At the PBE+D3(BJ) level, Ge₂SiN₄ (Pm) (remark: doubtful) shows a direction-averaged hole mass mh (harmonic mean) of 8.486 m0.
According to PBEsol, Nb8Ni2SiSb (P422) has a volume per atom of 16 Å³/atom.
According to PBEsol, 1T-hafnium diselenide (P3̄m1) (biaxial ε∥ = -4.5%, (0001) plane) has a theoretical electronic band gap of 0.0 eV. As measured, unstrained HfSe2 (P-3m1) has a band gap of 1.13 eV.
At the SevenNet-l3i5 (machine-learned potential) level, SnTiS₄ (Imma) shows a volume per atom of 23 Å³/atom.
According to PBEsol, cubic rubidium germanium iodide has a Voigt-Reuss-Hill Poisson ratio ν_VRH of 0.265, a polycrystalline longitudinal sound velocity of 2.879 km s⁻¹, a polycrystalline transverse sound velocity of 1.629 km s⁻¹ and a Debye temperature from elastic constants of 157.7 K.
At the PBE level, Au4Li (R-3m) (-0.5% biaxial strain in the (0001) plane) shows an ε⊥ (normal to the (0001) plane) of 0.724 %.
According to PBE+D3(BJ), NbTa₂Se₂Te₄ (Cm) (uniaxially strained by -0.75% along [001]) has a DOS near EF (about ±0.2 eV) of 0.350 states/eV per atom, an E(ε) − E(0) of 0.415 meV per atom and a longitudinal stress in uniaxial tension (+) or compression (−) of -0.578 GPa.
According to mBJ, cuprite cuprous oxide (biaxial ε∥ = -1.2%, (001) plane) has a theoretical direct gap Eg,dir of 0.833 eV. In the lab, unstrained Cu2O (Pn-3m) shows a band gap of 2.17 eV (0 K).
At the r2SCAN level, TaO2 (Pa-3) shows a B0 of 291 GPa.
At the LDA level, sodium indium tungstate (NaInW₂O₈) (P2/c) (P2/c chemical order, 100% hetero-pairs) shows a crystallographic density Dx of 7.441 g cm⁻³, an average nearest-neighbor distance ⟨dNN⟩ of 1.894 angstrom, a lattice parameter a of 5.014 angstrom, a unit cell dimension b of 5.813 angstrom, a unit-cell parameter c of 10.84 angstrom and a lattice angle β of the conventional cell of 116.4 °. When NaInW2O8 (P2/c) is measured, the density is 7.14 g/cm³ (X-ray density, X-ray diffraction) and a = 10.08, b = 5.81, c = 5.03 Å (X-ray diffraction, on the paper's own axes).
According to SevenNet-l3i5 (machine-learned potential), Zr₂SrCaO₆ (P4/mmm) has a ΔEf of -3.1 eV/atom.
According to PBEsol+D3, wurtzite magnesium selenide (P6₃mc) has a theoretical direct gap Eg,dir of 2.626 eV. Measurements on MgSe (zinc blende, F-43m) find a band gap of 4.05 eV (300 K).
According to PBEsol, an atomically thin sheet of cesium fluoride (CsF) (in the unit cell of TlF) has a me* of 0.93 m0.
At the PBE+D3(BJ) level, CdI2-type magnesium iodide (strained +2.25% in shear between [11̄00] and [112̄0]) shows a lowest zone-center optical phonon frequency (negative if imaginary) of 65.76 cm-1, a mean high-frequency relative permittivity of 4.367 and an orientationally averaged refractive index in the long-wavelength limit of 2.090.
According to PBE, Si₇C₄Ge₃ (R3m) (biaxial ε∥ = -1.5%, (0001) plane) has a lattice parameter a of 3.256 angstrom, a unit-cell parameter c of 63.52 angstrom, a crystallographic density Dx of 3.951 g cm⁻³, an average nearest-neighbor distance ⟨dNN⟩ of 2.008 angstrom, a minimum first-shell coordination distance d_min of Ge of 2.313 angstrom and a maximum first-shell Ge–neighbour separation r_max of 2.425 angstrom.
At the LDA level, an atomically thin sheet of ScBiSeTe₂ shows a theoretical electronic band gap of 0.6 eV.